As measured, Ti3SnC2 (P63/mmc) has a density of 5.95 g/cm³ (theoretical density from lattice parameters). r2SCAN+rVV10 gives Ti3SnC2 MAX phase in P63/mmc a mass density of 6.02 g/cc, a cohesive energy of 6.53 eV atom⁻¹ and a N(E<sub>F</sub>) of 0.329 per eV per atom.
r2SCAN+U gives trigonal NiSrTeO<sub>6</sub> in P312 (remark: the magnetic order is undecided) a magnetic moment per atom of 0.0 μ_B/atom.
r2SCAN predicts that monoclinic tin telluride SnTe<sub>5</sub> in C2 has a volume of 33 Å^3/atom.
In experiments on CeCoGe (P4/nmm), the volume is 19.90 Å³/atom (diffraction). r2SCAN predicts that tetragonal cerium cobalt germanide CeCoGe in P4/nmm has a volume of 20 Å^3/atom.
HSE06 predicts that Ba3Er2O5I2 in I4/mmm (remark: 4f levels left out) has a computed min. direct gap of 5.04 eV.
r2SCAN gives Cu2HgSnSeS3 in Cm a volume of 22 Å^3/atom.
r2SCANh predicts that Bi11Sc12O44(PO4) in C2 has a computed band gap in the presence of spin-orbit coupling of 2.38 eV, a mass density of 6.80 g/cc and a formation energy with respect to competing phases of 69 meV atom⁻¹.
r2SCAN predicts that the monoclinic calcium gallium sulfide CaGa<sub>2</sub>S<sub>4</sub> (120) surface in P2<sub>1</sub>/c has a surface energy σ of 0.5 J m⁻².
band alignment in G0W0 (on r2SCAN's bands) gives the triclinic calcium aluminum nitride Ca<sub>3</sub>Al<sub>3</sub>N<sub>5</sub> (010) surface in P-1 a G0W0 ionization potential of 5.26 eV and an EA (G0W0) of 0.91 eV.
Experimentally, Sr2SiO4 (Pnma) has a density of 4.5 g/cm³ (orthorhombic, 298 K). r2SCAN gives orthorhombic Sr<sub>2</sub>SiO<sub>4</sub> in Pnma a mass density of 3.96 g/cc, a formation energy with respect to competing phases of 52 meV atom⁻¹ and a cohesive energy of 6.03 eV atom⁻¹.
r2SCAN gives YNi2As2 in P4/nmm a formation enthalpy of -0.8 eV atom⁻¹.
r2SCAN gives hexagonal barium hafnium nitride BaHf<sub>3</sub>N<sub>4</sub> in P6<sub>3</sub>/mmc an elastic shear modulus of 129 GPa and an elastic modulus (E) of 316 GPa.